Calculated properties

GGA-PBEsol predicts that Ga3Te2Se2 (C2/m) has a theoretical band-gap energy of 0.00 eV.

HSE predicts that Nb3VS10 (Pm) has a theoretical band-gap energy of 1.44 eV.

TPSS predicts that Pb2FeNbO6 (Fm-3m) (remark: not the ground state) has a theoretical band-gap energy of 0.29 eV. As measured, PbFe0.5Nb0.5O3 (perovskite, Cm) has a band gap of 2.67 eV (ceramic).

HLE16 predicts that anti-Ruddlesden–Popper Ca4Bi2O (sheared by +2.4% between the [001] and [100] axes) has a theoretical band-gap energy of 1.13 eV.

PBEsol+DMFT predicts that TaCo4Ge5 (P4/mmm) has a theoretical band-gap energy of 0.00 eV.

HSE gives Al5Sb3Te3 (Pmm2) (biaxially strained by +1.5% in the (001) plane, cell otherwise fixed) a theoretical band-gap energy of 1.43 eV.

r²SCAN+rVV10 gives CrMoCN (P3m1) (-2% biaxial strain parallel to (0001)) a theoretical band-gap energy of 0.00 eV.

evGW@r²SCAN gives antifluorite potassium hexachlororhenate(IV) (ε_[001] = -1.5%, uniaxial) (remark: not the ground state) a theoretical band-gap energy of 4.73 eV.

HSE12 predicts that Pd6CuAl2 (Fmmm) has a theoretical band-gap energy of 0.00 eV.

HSE06+D3(BJ) predicts that Ta2PdS6 (C2/m) (+0.75% biaxial strain in the (001) plane) (remark: doubtful) has a theoretical band-gap energy of 0.48 eV. When Ta2PdS6 (C2/m) is measured, the band gap is 0.82 eV (nanostructure, 3 layers).

HSE06+D3(BJ) predicts that Hf2ZrNbS8 (P3m1) ([1-100] axis strained by +1.6%, remaining dimensions unchanged) has a theoretical band-gap energy of 0.00 eV.

HSE06+D3 gives C14H18Au2Cl4N2 (C2/m) (+1.5% biaxial strain in the (001) plane, other dimensions held) a theoretical band-gap energy of 2.79 eV.

HSE gives Ga2In2B2AsSb5 (Pmm2) (at 4.5 GPa) a theoretical band-gap energy of 0.51 eV.

DFT-LDA gives VCo (Pm-3m) (+3% uniaxial strain along [111], other dimensions held) a theoretical band-gap energy of 0.00 eV.

HSE gives Ni3Sb2 (Ibam) (-1% biaxial strain parallel to (001)) a theoretical band-gap energy of 0.00 eV.

r²SCAN+SOC gives Sc2Ag2Cu2MgIn (P-4m2) (keeping the Sc2Ag2Cu2InGa lattice) a theoretical band-gap energy of 0.00 eV.

HSE gives LaCoInGaBi (P-1) (ordered Pmmm structure) a theoretical band-gap energy of 0.00 eV.

PBEsol+DMFT gives TaW6Ru (P4/mmm) a theoretical band-gap energy of 0.00 eV.

PBEsol0 gives TiSn3SSe7 (P3m1) (+0.75% biaxial strain parallel to (0001)) a theoretical band-gap energy of 1.42 eV.

HSE predicts that RbKCuP (P2_1/m) has a theoretical band-gap energy of 1.93 eV.

r²SCAN gives PdCu2Zn2 (R-3m) (on the lattice of PdAu2Zn2) a theoretical band-gap energy of 0.00 eV.

SCAN predicts that YbFCl (P4/nmm) (under an applied pressure of 3 GPa) (remark: 4f levels left out) has a theoretical band-gap energy of 6.37 eV.

HSE gives HNiOF (R3m) (UUDD spin arrangement) a theoretical band-gap energy of 5.32 eV.

HSE gives Sr2LaTaO6 (C2/m) (-1% biaxial strain parallel to (001)) a theoretical band-gap energy of 5.10 eV.

r²SCAN predicts that ordered InAs0.4Sb0.6 (Imm2) has a theoretical band-gap energy of 0.00 eV. When InAs0.4Sb0.6 (alloy, F-43m) is measured, the optical gap is 0.1 eV (298 K, approximate composition of gap minimum; may be raised by Moss-Burstein shift, optical absorption).

HSE predicts that Zr3O (P6_322) has a theoretical band-gap energy of 0.00 eV.

r²SCAN0 gives Cu2InAlSe4 (Fmm2) a theoretical band-gap energy of 2.12 eV.

HSE predicts that CsCl-type TiCo (remark: doubtful) has a theoretical band-gap energy of 0.00 eV. Experimentally, it has a band gap of 0 eV (a metal, no gap).

PBEsol+SOC predicts that NpSbTe (P4/nmm) has a theoretical band-gap energy of 0.00 eV.

HSE12 predicts that Zr3S4SeTe (P3m1) has a theoretical band-gap energy of 0.00 eV.

M08-SO predicts that Cs2SiH6 (Fm-3m) (ε_[001] = +2%, uniaxial) has a theoretical band-gap energy of 5.02 eV.

PBEsol+DMFT predicts that TiRhAuSn (F-43m) has a theoretical band-gap energy of 0.00 eV.